First-principles data

When PdSe (P42/mbc) is calculated with AM05, the volume is 20 Å³/atom. In the lab, it shows a volume of 19.50 Å³/atom (153 K, diffraction).
When orthorhombic HoCoO3 is calculated with rev-vdW-DF2, the volume is 10 Å³/atom. In the lab, it shows a volume of 10.27 Å³/atom (diffraction).
When LiBO2 (P2_1/c) is calculated with revPBE+D3, the volume is 9 Å³/atom. In experiments on LiBO2 (P21/c), the volume is 9.26 Å³/atom (diffraction).
When tetragonal Fe2B (I4/mcm) is calculated with MACE-MPA-0 (a learned potential that was trained on PBE), at its own relaxed structure and not DFT's, the volume is 9 Å³/atom. As measured, it has a volume of 9.24 Å³/atom (diffraction).
We ran r2SCANh on La2Zr2O7 (Fd-3m) and found that its volume is 14 Å³/atom. In the lab, La2Zr2O7 (Fd-3m) shows a volume of 14.35 Å³/atom (diffraction).
When Ni2NbSn (Fm-3m) is calculated with revPBE+D3, the volume is 14 Å³/atom. As measured, Ni2NbSn (Fm-3m) has a volume of 14.74 Å³/atom (diffraction).
When rocksalt MgO is calculated with vdW-DF2, the volume is 10 Å³/atom. As measured, it has a volume of 9.34 Å³/atom (300 K, diffraction).
When ZrSnS3 (Pnma) is calculated with r2SCAN+rVV10, the volume is 24 Å³/atom. When it is measured, the volume is 23.63 Å³/atom (295 K, diffraction).
When orthorhombic BeSiN2 (Pna21) is calculated with PBEsol, at 300 K with vibrations, on the crystal relaxed again in that, the volume is 8 Å³/atom. In the lab, it shows a volume of 8.36 Å³/atom (diffraction).
When tetragonal Na3PS4 is calculated with r2SCANh, the volume is 21 Å³/atom. As measured, Na3PS4 (P-421c) has a volume of 21.44 Å³/atom (300 K, diffraction).
When AuCd-type MoPt is calculated with BEEF-vdW, the volume is 16 Å³/atom.
We ran LAK on Be (P6_3/mmc) and found that its volume is 8 Å³/atom. In the lab, Be (P63/mmc) shows a volume of 8.11 Å³/atom (diffraction).